First-principles data

orthorhombic Al4 Mo1 Ni2 Ti1 [Pmm2], Mn_Mo center, 1 of 4 replaced
functional: DFT (LDA)
density of electronic states g(E) within roughly 0.4 eV on either side of the Fermi level: 0.729 states/eV per atom
spin polarisation in the vicinity of the Fermi level: -3.16 %
net magnetic moment of the simulation cell (spin only): 1.575 μ_B
highest spin magnetic moment among all atomic sites: 2.018 μ_B

Fe3PtPdNi3 [P4mm], neutral Pt-on-Pd antisite, 32-atom cell
functional: hybrid DFT (HSE06)
density of electronic states g(E) within roughly 0.4 eV on either side of the Fermi level: 0.353 states/eV per atom
spin polarisation in the vicinity of the Fermi level: -54.37 %
net magnetic moment of the simulation cell (spin only): 51.19 μ_B
highest spin magnetic moment among all atomic sites: 3.495 μ_B

Cs3AuGe4 [Pmmn]
functional: r²SCAN+D3(BJ)
remark: doubtful: it includes the strain energy of another functional's geometry
formation energy from the elements: -0.33 eV/atom

tetragonal Au3 Bi1 Pd12 [P4/mmm]
functional: DFT (r2SCAN)
density of electronic states g(E) within roughly 0.4 eV on either side of the Fermi level: 1.034 states/eV per atom

trigonal Ge7 Hf10 [P-31m], neutral V_Hf center (site 3 of 3), Ge-rich case, periodic cell with 34 atoms
functional: DFT-PBEsol
energy of formation: 1.84 eV

tetragonal Ca1 In1 Mg1 [P4/nmm], (100) surface, 8.9-Å-thick slab
functional: DFT (LDA)
remark: doubtful: it includes the strain energy of another functional's geometry
E_surf: 0.83 J/m^2

Al1 Co1 Cu1 Ir1, (110) slab, roughly 8 angstroms thick
functional: DFT-PBEsol
density of electronic states g(E) within roughly 0.2 eV on either side of the Fermi level: 1.092 states/eV per atom
spin polarisation in the vicinity of the Fermi level: -58.84 %
highest spin magnetic moment among all atomic sites: 1.477 μ_B

tetragonal Ir9 Nb2 Rh1 [P4/mmm]
functional: PET-OMat-S (machine-learned potential)
B0: 306 GPa

orthorhombic FeSO4 (ferrous sulfate) [Pmn2_1]
functional: hybrid DFT (HSE06)
remark: not the ground state
volume: 11.3 A^3/atom
observed: FeSO4 (Pnma): volume = 11.81 Å³/atom (293 K, diffraction)

MgZn2SnSe4 [I-42m]
functional: DFT-PBEsol
⟨ε∞⟩: 7.833
isotropically averaged refractive index n(λ → ∞): 2.799

trigonal Ba3 Li1 O9 Ru2 [P-3m1], neutral V_Ba center (site 1 of 2), 30-atom cell, chemical potentials of the pure elements
functional: DFT-PBEsol
energy of formation: 7.29 eV

tetragonal Pd6 Si1 Zn1 [I4/mmm], (100) surface, 6.1-Å-thick slab
functional: rev-vdW-DF2
remark: doubtful: it includes the strain energy of another functional's geometry
E_surf: 1.57 J/m^2

rhombohedral Mg2 S8 Sc1 Ti3 [R-3m], N_S center (next to 1 Mg and 3 Ti), 1 of 16 replaced
functional: r²SCAN+SOC
remark: doubtful: the average over energy may be far from the value at the Fermi level itself, and can even change the other way
density of electronic states g(E) within roughly 0.4 eV on either side of the Fermi level: 0.596 states/eV per atom

trigonal Ga3 Ge2 Pt1 Sr3 [P31m]
functional: DFT-PBEsol
density of electronic states g(E) within roughly 0.4 eV on either side of the Fermi level: 0.406 states/eV per atom

monoclinic Al1 Co3 Ge2 Ti2 W1 [Pm]
functional: PET-OMat-S (machine-learned potential)
volume: 13.7 A^3/atom

tetragonal La1 N1 Ru2 Si2 [I4/mmm], (100) surface, 8.1-Å-thick slab
functional: DFT-PBEsol
remark: doubtful
density of electronic states g(E) within roughly 0.2 eV on either side of the Fermi level: 0.551 states/eV per atom

Co1 Rh2, (0001) slab, ~13 Å thick ({111} of the parent cubic lattice), outermost Rh replaced by Ag
functional: HSE12s
remark: doubtful
magnetic moment: 0.99 μ_B/atom

orthorhombic B1 Rh6 Zn5 [Immm], (001) surface, 12.2-Å-thick slab
functional: r²SCAN+SOC
density of electronic states g(E) within roughly 0.2 eV on either side of the Fermi level: 0.583 states/eV per atom

hexagonal As1 Fr1 Zn1 [P6_3/mmc], In_Zn center, 1 of 8 replaced
functional: optPBE-vdW
remark: doubtful
net magnetic moment of the simulation cell (spin only): 0.112 μ_B
highest spin magnetic moment among all atomic sites: 0.015 μ_B

palmierite-type Ba3Nb2O8, Sn_Nb center, 1 of 4 replaced
functional: DFT (r2SCAN)
substitutional energy: 7.67 eV

rhombohedral H1 In1 K1 Sb1 [R3m], (11-20) surface, 6.8-Å-thick slab
functional: HISS
remark: doubtful: it includes the strain energy of another functional's geometry
E_surf: 0.44 J/m^2

ReSTe [F-43m], Rh substituting for Re, 1 in 16
functional: hybrid DFT (HSE06)
remark: doubtful: it includes the strain energy of another functional's geometry
substitutional energy: 0.78 eV

hexagonal C1 Hf2 Sb1 [P6_3/mmc], (11-20) surface, 5.1-Å-thick slab
functional: DFT (r2SCAN)
vacuum work function: 3.97 eV

NbCoAl5 [P4/mmm], Fe substituting for Co, 1 in 4
functional: DFT (r2SCAN)
substitutional energy: 0.71 eV